First-principles data

MgAg₂SiTe₄ (I4̄) by SevenNet-0 (machine-learned potential) => atomic volume 32 Å3/atom
hafnium oxide (HfO₂) (C2/m) by MACE-MPA-0 (machine-learned potential) => atomic volume 15 Å3/atom; vs observed: HfO2 (P21/c): volume 11.53 Å³/atom (diffraction)